Calculated properties

GGA-PBE run on CeGa2 [Imma, orthorhombic] finished: largest local moment = 0.78 Bohr magnetons, saturation magnetization = 0.17 T, magnitude of the spin polarization at the Fermi level = 71 %, energy gain of the FM state over the most stable alternative spin configuration = 5 meV per magnetic atom [experiment: CeGa2 (P6/mmm): saturation moment per atom 0.4667 μB]
r²SCAN run on Gd2YbTlN [P4/mmm, tetragonal] finished: largest local moment = 7.00 Bohr magnetons, saturation magnetization = 0.00 T, magnitude of the spin polarization at the Fermi level = 0.0 %, energy gain of the FM state over the most stable alternative spin configuration = -20 meV per magnetic atom
GGA-PBE run on EuPdCd [Pnma] finished: largest local moment = 6.74 Bohr magnetons, saturation magnetization = 1.14 T, magnitude of the spin polarization at the Fermi level = 42 %, energy gain of the FM state over the most stable alternative spin configuration = 3 meV per magnetic atom
r²SCAN run on Sr2CuMnO6 [Fm-3m] finished: largest local moment = 2.50 Bohr magnetons, saturation magnetization = 0.61 T, magnitude of the spin polarization at the Fermi level = 59 %, energy gain of the FM state over the most stable alternative spin configuration = 43 meV per magnetic atom
r²SCAN run on VAl [Cmmm, orthorhombic] finished: largest local moment = 1.55 Bohr magnetons, saturation magnetization = 0.00 T, magnitude of the spin polarization at the Fermi level = 0.0 %, energy gain of the FM state over the most stable alternative spin configuration = -58 meV per magnetic atom
r²SCAN run on Ti3V3BP2 [P-62m, hexagonal] finished: largest local moment = 0.72 Bohr magnetons, saturation magnetization = 0.25 T, magnitude of the spin polarization at the Fermi level = 51 %, energy gain of the FM state over the most stable alternative spin configuration = 25 meV per magnetic atom
r2SCAN+rVV10 run on EuPO3 [P312, trigonal] finished: largest local moment = 6.78 Bohr magnetons, saturation magnetization = 1.05 T, energy gain of the FM state over the most stable alternative spin configuration = 2 meV per magnetic atom
r2SCAN+rVV10 run on LiCoMoCl6 [Pnn2, orthorhombic] finished: largest local moment = 2.46 Bohr magnetons, saturation magnetization = 0.00 T, energy gain of the FM state over the most stable alternative spin configuration = -89 meV per magnetic atom